Benchmark for NiTi (P21/m)

Density
- calculated, GGA-PBEsol: 6.679 g/cm³
- calculated, GGA-PBE: 6.394 g/cm³
- calculated, r²SCAN: 6.543 g/cm³
- experiment: 6.45 g/cm³ (martensite, typical value for wire)
- experiment: 6.48 g/cm³ (low-temperature monoclinic, X-ray density, X-ray powder diffraction)

Band gap
- calculated, r²SCAN: 0.00 eV
- calculated, vdW-DF3-opt2: 0.00 eV
- calculated, HSE12s: 0.00 eV
- calculated, MVS: 0.00 eV
- calculated, MS-PBEl: 0.00 eV
- calculated, GGA-PBE: 0.00 eV
- calculated, HISS: 0.00 eV
- calculated, HSE: 0.00 eV
- calculated, rMS-RPBEl: 0.00 eV
- calculated, AM05: 0.00 eV
- calculated, WC: 0.00 eV
- calculated, rev-vdW-DF2: 0.00 eV
- calculated, GGA-PBEsol: 0.00 eV
- calculated, DFT-LDA: 0.00 eV
- experiment: 0 eV (martensite, metallic, no gap)

Volume
- calculated, HISS: 13.28 Å³/atom
- calculated, GGA-PBEsol: 13.25 Å³/atom
- calculated, r²SCAN: 13.52 Å³/atom
- calculated, rev-vdW-DF2: 13.59 Å³/atom
- calculated, RPBE: 14.31 Å³/atom
- calculated, GGA-PBE: 13.84 Å³/atom
- calculated, DFT-LDA: 12.83 Å³/atom
- calculated, PET-OMAD-S (machine-learned potential): 13.29 Å³/atom
- calculated, AM05: 13.26 Å³/atom
- calculated, PET-OMat-S (machine-learned potential): 13.73 Å³/atom
- calculated, CHGNet 0.3.0 (machine-learned potential): 13.56 Å³/atom
- calculated, HSE: 13.43 Å³/atom
- calculated, PET-MAD-S 1.6 (machine-learned potential): 13.62 Å³/atom
- calculated, MS-PBEl: 13.59 Å³/atom
- experiment: 13.64 Å³/atom (diffraction)
- experiment: 13.70 Å³/atom (diffraction)
- experiment: 13.69 Å³/atom (diffraction)
- experiment: 13.68 Å³/atom (diffraction)